{"formula": "KCs2Sb", "sg": "#216", "xc": "DFT-HSE06", "p-type Fermi surface complexity factor calculated with the HSE06 hybrid functional": 4.6, "m_h* in the lightest direction (HSE06) [m0]": 0.98, "largest eigenvalue of the HSE06 hole effective mass tensor [m0]": 0.98, "HSE06 minimum direct VB1–VB2 splitting near the VBM [eV]": 0.22, "assured hole Fermi surface complexity factor (HSE06)": 4.6, "assured m*_DOS,h (HSE06) [m0]": 2.69}
{"formula": "TaTi2Hf3N6", "sg": "#8", "xc": "DFT-r2SCAN", "logarithmic average phonon frequency ω_log in r2SCAN [meV]": 22.5, "clean-limit London penetration depth [nm]": 49, "ξ_0 (clean limit, r2SCAN) [nm]": 35, "superconducting gap variation over the Fermi surface (r2SCAN) [%]": 38, "electron–phonon coupling constant times mean square phonon energy in r2SCAN [meV²]": 1031}
{"formula": "AuSbS2", "sg": "#14", "xc": "DFT-r2SCAN", "V/N [A^3/atom]": 29}
{"formula": "TiZrBi2O7", "sg": "#76", "xc": "HSEsol", "computed E_g [eV]": 3.8}
{"formula": "Lu3BiIn4Te6Se2", "sg": "R-3m", "xc": "DFT-r2SCAN", "ΔH_f [eV atom⁻¹]": -0.9}
{"formula": "NO2F", "sg": "#63", "case": "element: F, hole: whole", "xc": "r²SCAN, with a whole hole", "first-inflection energy of the fluorine K absorption edge with a full 1s core hole [eV]": 683.9, "F K-edge first-peak energy with a full core hole [eV]": 684.3, "X-ray absorption cross section at the first maximum of the fluorine K edge in the full-core-hole approximation [Mb]": 1.336, "photon energy of the most intense F 1s NEXAFS resonance with a full core hole [eV]": 684.3}
{"formula": "NiBaO2", "sg": "#191", "xc": "r²SCAN+U", "shear modulus G [GPa]": 24, "E [GPa]": 67}
{"formula": "Al3ZnAg4", "sg": "#187", "xc": "DFT-r2SCAN", "K_0 [GPa]": 103}
{"formula": "ZrCaO3", "sg": "#148", "experiment": "ZrCaO3 (Pm-3m): volume = 12.99 Å³/atom (diffraction)", "xc": "DFT-r2SCAN", "V/N [A^3/atom]": 14}
{"formula": "GaTmSi", "sg": "#109", "xc": "DFT-r2SCAN", "ΔH_f [eV atom⁻¹]": -0.7}
{"formula": "Ni2CaAs2", "sg": "#139", "xc": "phonons alone in r²SCAN, at 300 K", "electronic mean free path ℓ at T = 300 K calculated with r²SCAN [nm]": 5.3}
{"formula": "SnY2O2S2", "sg": "#166", "xc": "DFT-r2SCAN", "computed smallest direct gap [eV]": 2.58}